compound  space group  case  method  average volume per atom [A^3/atom]  lab value
Ba3SrTa2O9  P63/m  at 9 GPa  MACE-MPA-0 (machine-learned potential)  15.7  Ba3SrTa2O9 (P63/m) at ambient pressure: volume 16.35 Å³/atom (diffraction)